First-principles data

YGa2N3 in P-3m1; PET-MAD-S 1.6 (machine-learned potential); Voigt–Reuss–Hill shear modulus: 95.20 GPa; Young's modulus (Voigt–Reuss–Hill average): 248.0 GPa; single-crystal elastic constant C11: 381.1 GPa; single-crystal elastic constant C12: 156.6 GPa; single-crystal elastic constant C13: 94.10 GPa; single-crystal elastic constant C33: 433.4 GPa
Ga₃SbAs₂ in P3m1; PET-MAD-S 1.6 (machine-learned potential); Voigt–Reuss–Hill shear modulus: 36.58 GPa; Young's modulus (Voigt–Reuss–Hill average): 90.74 GPa; single-crystal elastic constant C11: 111.4 GPa; single-crystal elastic constant C12: 33.61 GPa; single-crystal elastic constant C13: 27.63 GPa; single-crystal elastic constant C33: 123.9 GPa
V₄S₇Se in R3m; PET-OMat-S (machine-learned potential); Voigt–Reuss–Hill shear modulus: 24.61 GPa; Young's modulus (Voigt–Reuss–Hill average): 62.58 GPa; single-crystal elastic constant C11: 73.35 GPa; single-crystal elastic constant C12: 35.73 GPa; single-crystal elastic constant C13: 25.61 GPa; single-crystal elastic constant C33: 90.32 GPa
Cd₇Pb in P4/mmm; PET-OMat-S (machine-learned potential); Voigt–Reuss–Hill shear modulus: 3.72 GPa; Young's modulus (Voigt–Reuss–Hill average): 10.78 GPa; single-crystal elastic constant C11: 46.10 GPa; single-crystal elastic constant C12: 31.32 GPa; single-crystal elastic constant C13: 31.90 GPa; single-crystal elastic constant C33: 42.29 GPa
magnesium tin nitride (MgSnN₂) in I4̄2d; MACE-MPA-0 (machine-learned potential); Voigt–Reuss–Hill shear modulus: 57.24 GPa; Young's modulus (Voigt–Reuss–Hill average): 151.2 GPa; single-crystal elastic constant C11: 176.8 GPa; single-crystal elastic constant C12: 116.8 GPa; single-crystal elastic constant C13: 122.7 GPa; single-crystal elastic constant C33: 192.4 GPa
LuAg2RuO4 in C2/m; SevenNet-0 (machine-learned potential); Voigt–Reuss–Hill shear modulus: 28.25 GPa; Young's modulus (Voigt–Reuss–Hill average): 78.82 GPa; Poisson's ratio (Voigt–Reuss–Hill average): 0.395; speed of sound (longitudinal, polycrystalline): 4.513 km/s; transverse wave speed cT in a polycrystalline solid: 1.882 km/s; θD from elastic constants: 260.2 K
Hg2Be5S6Te in R3m; PET-OMat-S (machine-learned potential); Voigt–Reuss–Hill shear modulus: 32.65 GPa; Young's modulus (Voigt–Reuss–Hill average): 84.16 GPa; single-crystal elastic constant C11: 103.0 GPa; single-crystal elastic constant C12: 38.25 GPa; single-crystal elastic constant C13: 41.13 GPa; single-crystal elastic constant C33: 164.8 GPa
fcc copper; DFT-PBE (remark: doubtful); Voigt–Reuss–Hill shear modulus: 52.19 GPa; Young's modulus (Voigt–Reuss–Hill average): 139.5 GPa; single-crystal elastic constant C11: 178.6 GPa; single-crystal elastic constant C12: 124.5 GPa; single-crystal elastic constant C44: 80.86 GPa; Poisson's ratio (Voigt–Reuss–Hill average): 0.337 [expt.: shear modulus 44.1 GPa (291 K), Young's modulus 117 GPa (hard temper), C11 169 GPa, C12 121.4 GPa (A1, single crystal, 298 K, adiabatic), C44 75 GPa (single crystal, 300 K), Poisson's ratio 0.343 (rolled)]
CaCd₂ZnO₄ in P3m1; SevenNet-l3i5 (machine-learned potential); Voigt–Reuss–Hill shear modulus: 20.50 GPa; Young's modulus (Voigt–Reuss–Hill average): 57.32 GPa; single-crystal elastic constant C11: 122.4 GPa; single-crystal elastic constant C12: 78.60 GPa; single-crystal elastic constant C13: 77.87 GPa; single-crystal elastic constant C33: 130.5 GPa
AlGa₂P₃ in I4̄m2; GFN1-xTB (tight binding); Voigt–Reuss–Hill shear modulus: 38.76 GPa; Young's modulus (Voigt–Reuss–Hill average): 97.96 GPa; single-crystal elastic constant C11: 127.5 GPa; single-crystal elastic constant C12: 28.42 GPa; single-crystal elastic constant C13: 51.40 GPa; single-crystal elastic constant C33: 103.8 GPa
SnGeSSe in P3m1; DFT (LDA); Voigt–Reuss–Hill shear modulus: 16.45 GPa; Young's modulus (Voigt–Reuss–Hill average): 42.19 GPa; single-crystal elastic constant C11: 59.20 GPa; single-crystal elastic constant C12: 24.38 GPa; single-crystal elastic constant C13: 22.03 GPa; single-crystal elastic constant C33: 40.92 GPa
HfSnS4 in P-3m1, on the lattice of HfSnSe4; optB88-vdW; Voigt–Reuss–Hill shear modulus: 14.09 GPa; Young's modulus (Voigt–Reuss–Hill average): 31.37 GPa; single-crystal elastic constant C11: 90.92 GPa; single-crystal elastic constant C12: 12.89 GPa; single-crystal elastic constant C13: -1.13 GPa